Simulation summary

Si6Ta2Ti(001) slab (#21), 6.6 Å thick film by DFT-PBE → electron work function 4.14 eV
orthorhombic GeNi(100) slab, 5.3 Å thick film by DFT (LDA) → electron work function 4.44 eV
SrAg2, (110) film, about 8 Å thick by DFT-r2SCAN → electron work function 3.21 eV
CdTi(100) slab (#129), 5.7 Å thick film by DFT-PBEsol → electron work function 3.74 eV
MoTi(010) slab (#65), 4.7 Å thick film by r2SCAN+SOC → electron work function 4.67 eV
TiNbCN (C2/m), (010) surface, 6.1 Å film by DFT-PBEsol → electron work function 3.79 eV
Ge2NiPt(100) slab (#31), 5.4 Å thick film by WC → electron work function 4.64 eV
CNbTa(11-20) slab (#156), 4.7 Å thick film by DFT-r2SCAN → electron work function 3.50 eV
AuBi2(111) slab (#225), 16.4 Å thick film by DFT-PBE → electron work function 4.07 eV
ClHfSb (#156), free-standing 2D crystal, 2 ML by DFT (LDA) (remark: doubtful) → electron work function 4.22 eV
Ni3Fe (Pmmn), (100) surface, 8.0 Å film by DFT-r2SCAN → electron work function 5.05 eV
B2 NiAl (Pm-3m), (110) surface, 16.2 Å film by DFT (LDA) → electron work function 4.86 eV; vs measured: work function 4.81 eV (CsCl structure (B2), (110) face, photoemission low-energy cutoff)